Simulation summary

## Fe7Ge3 (R-3m)
PBEsol results
density: 9.03 g/cm³
energy above competing phases: 21 meV/atom
states at Fermi level: 0.62 per eV per atom

## monoclinic BaSr$_5$O$_6$ (C2/m), neutral V$_{\mathrm{O}}$
r2SCAN results
change of the net moment by a vacancy: 0.00 μB

## orthorhombic HoRh$_4$Si$_2$ (210) (Pnma)
r2SCAN results
surface energy: 1.90 J/m²

## trigonal In$_2$Te (P-3m1)
r²SCAN+rVV10 results
bulk modulus: 31 GPa

## orthorhombic Ca$_2$Ni$_3$Ga$_5$ (Ibam)
r2SCAN results
density: 6.02 g/cm³
energy above competing phases: 35 meV/atom
cohesive energy: 3.72 eV/atom
states at Fermi level: 0.43 per eV per atom

## tetragonal AgCd$_2$AlTe$_4$ (101) (I-42m), slab: large
r2SCAN results
adsorption energy of CO by r2SCAN: -0.32 eV

## orthorhombic PbO$_2$ (100) (Pnma)
r2SCAN results
surface energy: 0.64 J/m²

## orthorhombic Mg$_2$TeO$_5$ (Cmcm)
r2SCAN results
density: 4.37 g/cm³
energy above competing phases: 44 meV/atom
cohesive energy: 4.57 eV/atom

## tetragonal CaZrP$_2$ (I4$_1$/amd), elements: metals
r2SCAN results
energy of the cheapest swap of two unlike atoms: -0.18 eV

## tetragonal CuMg$_2$InSe$_4$ (I-42m)
r²SCAN+rVV10 results
mean surface energy of the equilibrium shape: 0.61 J/m²
share of the equilibrium shape on its main form of face: 55 %
flatness of the equilibrium shape: 1
elongation of the equilibrium shape: 1.08
sphericity of the equilibrium shape: 0.922
formation energy of a 5 nm particle: -0.850 eV per atom

## monoclinic SrLa$_7$Cu$_4$Sn$_4$O$_{24}$ (Pm), neutral V$_{\mathrm{O}}$, O-rich conditions
r2SCAN results
defect formation energy: 2.01 eV

## L12-ordered NiPd$_3$ (111)
r2SCAN results
surface energy: 1.48 J/m²

## orthorhombic Tl$_2$Cu$_2$SnS$_4$ (Ibam)
r2SCAN results
density: 6.28 g/cm³
energy above competing phases: 35 meV/atom
cohesive energy: 3.42 eV/atom

## monoclinic Ca$_7$Ti$_8$SnO$_{24}$ (Cm), non-spin-polarized
HSE06 results
density: 4.28 g/cm³

## orthorhombic ZrSnS$_3$ (Pnma)
r2SCAN results
volume: 25.0 Å³ per atom
expt.: volume = 23.63 Å³/atom (295 K, diffraction)

## cubic AgNb$_{31}$N$_{32}$ (Pm-3m)
r2SCAN results
volume: 10.8 Å³ per atom